Simulation summary

HSE06 hybrid DFT predicts that inverse perovskite NSbSr3 has a calculated least direct gap of 0.95 eV. As measured, it has a band gap of 1.15 eV (powder, diffuse reflectance).